crystal  symmetry  case  theory  remark  volume [Å^3/atom]  measured
monoclinic Bi2AsSe2  C2/m, No. 12  external pressure of 6 GPa  r2SCAN+D3(BJ)  -  24.6  -
orthorhombic Cu3In2Ge  Amm2, No. 38  -  vdW-DF-C09  -  16.5  -
cubic K2ZrPoO6  Fm-3m, No. 225  -  SCAN  -  13.9  -
tetragonal Pb5S2SeTe2  I4mm, No. 107  external pressure of 0.5 GPa  PBEsol  -  29.4  -
trigonal RaSr2Cd6As6  P-31m, No. 162  -  r2SCAN  -  27.0  -
rhombohedral Ta3VCrN5  R3m, No. 160  -  HISS  -  10.1  -
tetragonal Mn2In3  P4/m, No. 83  -  MACE-MPA-0 (machine-learned potential)  not the ground state  19.7  -
W2MoS4Te2  Cm  -2% uniaxial strain along [010]  rev-vdW-DF2  -  20.1  -
C24H28N2O4  C2/c  at 3 GPa  r2SCAN+rVV10  -  7.7  C24H28N2O4 (C2/c) at ambient pressure: volume = 9.47 Å³/atom (173 K, diffraction)
Al6C3N2  R-3m  at 12 GPa  PBEsol  -  10.5  Al6C3N2 (R-3m) at ambient pressure: volume = 11.08 Å³/atom (diffraction)
C22H12N2O2S  P-1  at 2 GPa  SevenNet-l3i5+D3(BJ) (machine-learned potential)  doubtful: it relaxed to a cell whose proportions differ from the given one's by over 8%  8.3  C22H12N2O2S (P-1) at ambient pressure: volume = 10.21 Å³/atom (173 K, diffraction)
cubic YFe4Cu3O12  Im-3, No. 204  all spins aligned parallel  LDA  -  8.7  YFe4Cu3O12 (Im-3): volume = 9.76 Å³/atom (300 K, diffraction)
tetragonal Sr2Ti2As2OF2  I4/mmm, No. 139  -  PBEsol  -  17.2  -
cubic Ba2UCdO6  Fm-3m, No. 225  -  SCAN+rVV10  -  16.0  -
TiRu4Al3  Fmmm  -  MACE-MPA-0 (machine-learned potential)  -  13.9  -
tetragonal AlAs2GaN4  I-4, No. 82  -  r2SCAN  -  13.1  -
monoclinic Na2Au2SeS5  C2, No. 5  -  HSE06  -  26.2  -
Zn2Sn2P3Sb  C2  -  MACE-MPA-0 (machine-learned potential)  -  25.3  -
layered perovskite Ca3Ti2O7  -  -0.75% biaxial strain parallel to (001)  PET-OMAD-S (machine-learned potential)  -  11.7  -
tetragonal TaAu5  P4/mmm, No. 123  uniaxial strain ∥ [100]: -0.75%  r2SCAN  -  17.5  -
Sc6Ru4FeCo  P4/mmm  +2% uniaxial strain along [100]  r2SCAN  doubtful  16.4  -
tetragonal Rh8Ge  I4/mmm, No. 139  +3% biaxial strain parallel to (110)  r2SCAN  -  14.0  -
orthorhombic Co8InSiAl6  Fmmm, No. 69  FM spin arrangement  PBEsol  -  11.6  -
orthorhombic Pb3YTe4  Cmmm, No. 65  -  rMS-RPBEl  -  34.2  -
hexagonal Nb3Zr3VBi2  P-62m, No. 189  -  PET-OMat-S (machine-learned potential)  -  21.2  -
TiIr  P4/mmm  -1.6% uniaxial strain along [110]  HSEsol  -  14.4  unstrained TiIr (P4/mmm): volume = 14.74 Å³/atom (diffraction)
B2 InY  Pm-3m  -  r2SCAN  -  26.4  volume = 27.65 Å³/atom (diffraction)
Ti2SnSSe5  Cm  -  SCAN+rVV10  -  23.4  -
Sr2Pt4Si3  I-4m2  -  PBEsol  -  19.1  -
trigonal In5Ga3Te8  P3m1, No. 156  -  PET-OMAD-S+D3(BJ) (machine-learned potential)  -  30.9  -
orthorhombic lanthanum vanadite  Imma, No. 74  -  PBEsol  -  11.7  LaVO3 (Pnma): volume = 12.11 Å³/atom (diffraction)
monoclinic Co3PtCu4  P2/m, No. 10  -1.6% biaxial strain parallel to (001)  EAM (force field)  -  11.6  -